At the SevenNet-l3i5+D3(BJ) (machine-learned potential) level, delafossite CuInO2 in R-3m (-1.5% uniaxial strain along [1-100], other dimensions held) (remark: without LO-TO splitting) shows a highest Γ-point phonon frequency of 647 1/cm. Measurements on unstrained CuInO2 (3-layer polytype, R-3m) find a highest zone-centre phonon of 678 cm⁻¹ (powder, Raman).
According to AM05, Sn2PdBa in No. 15 (remark: doubtful: it includes the strain energy of another functional's geometry) has a formation energy from the elements of -0.7 eV atom⁻¹.